First-principles data

Within PBEsol, MoGe2 (P6_222, hexagonal) is found to have a heat of formation of -0.20 eV atom⁻¹.
the (001) Cu2HgIn2S5 surface (Cm, monoclinic) was studied in r2SCAN+rVV10, where its E_surf equals 0.61 J m-2.
Within r2SCAN, interstitial Cl in Hf3Zr2N4 (C2/m) is found to have a binding energy E_b of one inserted Cl atom of -0.46 eV, a volume change on inserting one Cl atom of 12.3 Å^3 and a net spin moment change of the simulation cell after inserting one chlorine atom of 0.00 Bohr magnetons.
Within r2SCAN, Sr2Mg16In (R3m) is found to have a volumetric mass density of 2.32 g/cc, a formation energy ΔE_cp relative to the most competing phases of 12 meV atom⁻¹, an atomisation energy per atom of 1.84 eV atom⁻¹ and a density of states at the Fermi energy of 0.42 per eV per atom.
Within DD-r2SCANH with spin-orbit coupling, BiMg2O2(AsO4) (Cmcm, orthorhombic) is found to have a calculated E_gap of 5.77 eV.
Within r2SCAN+rVV10, SnTe2 (P-3m1, trigonal) is found to have a volume of 30.9 Å³ per atom.
Ag2HgGeSeS3 (Cm, monoclinic) was studied in r2SCAN, where its net magnetization equals 0.00 μB/atom.
Within HSE06+D3, ZnC2Se2O6F6 (R-3, rhombohedral) is found to have a volume of 14.3 Å³ per atom.
Within r2SCAN+U, MgNi4O8 (R-3m, rhombohedral) is found to have a calculated bandgap of the Li-filled structure of 0.46 eV.
Within r2SCAN, Li4F3 (P4/nmm) is found to have a bulk modulus of 37 GPa.
Within HSE06, Cu2BeSiS4 (I-4) is found to have a net magnetization of 0.00 μB/atom.
cubic carnegieite NaAlSiO4 was studied in r2SCAN, where its electronic contribution to the dielectric constant from r2SCAN equals 2.23.
Within r2SCAN, Zr6PdBi2 (P-62m, hexagonal) is found to have a volumetric mass density of 8.69 g/cc, a formation energy ΔE_cp relative to the most competing phases of -30 meV atom⁻¹, an atomisation energy per atom of 5.23 eV atom⁻¹ and a density of states at the Fermi energy of 0.65 per eV per atom.
the (10-17) Mn2Fe5Al surface (R-3m, rhombohedral) was studied in r2SCAN, where its work function equals 3.74 eV.
ZrSnO4 (Cmmm) was studied in r2SCAN, where its clamped-ion dielectric constant ε_∞ for polaron modeling equals 4.32, its zero-frequency permittivity ε(0) used in polaron modelling equals 18.4 and its average LO phonon energy equals 78 meV.
Within r2SCAN+rVV10, the (100) NaZn2F5 surface (Cmcm, orthorhombic) is found to have an E_surf of 0.58 J m-2.
Within DD-r2SCANH with spin-orbit coupling, In3AsSe6 (P-1) is found to have a calculated E_gap of 1.57 eV.
the (10-11) Nb2CuAl3 surface (R-3m, rhombohedral) was studied in r2SCAN, where its H adsorption energy (r2SCAN) equals -0.705 eV.
Within r2SCAN+rVV10, the (101) olivine Er2ZnS4 surface (remark: about 1.1 eV more on a face of like energy; 4f levels left out) is found to have a semilocal EA of 3.26 eV and an E_vac − E_VBM (semilocal DFT) of 5.96 eV.
Within r2SCAN, the (10-1) Ca13Al14 surface (C2/m, monoclinic) is found to have an E_surf of 0.75 J m-2.
In17ZrSe27 (P1, triclinic) was studied in r2SCAN+rVV10, where its volumetric mass density equals 5.93 g/cc, its formation energy ΔE_cp relative to the most competing phases equals 21 meV atom⁻¹, its atomisation energy per atom equals 3.47 eV atom⁻¹ and its density of states at the Fermi energy equals 0.12 per eV per atom.
Within r2SCAN, Ag2SnTe3 (Cc) (remark: without spin-orbit coupling) is found to have a calculated E_gap of 0.09 eV. In the lab, Ag2SnTe3 (phase not stated) shows a band gap of 0.08 eV (thermal gap, transport).
Within r2SCAN+rVV10, CaCu6Ge2 (P4/mmm) is found to have a volume of 14.5 Å³ per atom.
Within r2SCAN, ottemannite (Sn2S3) is found to have a volume of 24.9 Å³ per atom. When it is measured, the volume is 23.28 Å³/atom (diffraction).
Within r2SCAN+rVV10, K2AuGa (R3m, rhombohedral) is found to have an area-normalized exfoliation energy of 16.1 meV/Å² and an exfoliation energy per unit area without the van der Waals term of 12.14 meV/Å².
Within r2SCAN, V3SiC (Cmcm) is found to have a shear modulus of elasticity of 125 GPa and an E-modulus of 318 GPa.
Within PBEsol, Ag2HgSiSe4 (I-42m, tetragonal) is found to have a bulk modulus of 56 GPa.
Within band alignment in G0W0 (on r2SCAN's bands), the (100) BaBi2O4 surface (C2/m, monoclinic) is found to have an ionization energy (G0W0) of 5.83 eV, an electron affinity χ at the G_0W_0 level of 1.65 eV, an E_CBM − E(H⁺/H₂) at pH 7 (G0W0, vacuum energy scale) of 2.37 eV, an O₂/H₂O redox energy at pH 7 relative to the G0W0 quasiparticle VBM of 0.58 eV and a G₀W₀ minimum band-edge margin for overall water splitting at neutral pH on the lowest-energy surface of 0.58 eV.
Bi3Sb (R3m, rhombohedral) was studied in r2SCAN, where its volume equals 35.6 Å³ per atom.
the (20-1) BiSc3S6 surface (P2_1/m, monoclinic) was studied in band alignment in G0W0 (on r2SCAN's bands) (remark: about 0.5 eV less on a face of like energy), where its G₀W₀ limiting barrier height for carriers from silicon equals 0.58 eV.
Within HSE06, as a correction to r2SCAN+rVV10, the (11-20) HgGa4As4S surface (R3m, rhombohedral) is found to have an E_vac − E_VBM (HSE06) of 5.43 eV and an electron affinity χ calculated with HSE06 of 4.28 eV.
the (210) ReCo7Pd24 surface (Pm-3m, cubic) was studied in r2SCAN, where its E_surf equals 1.91 J m-2.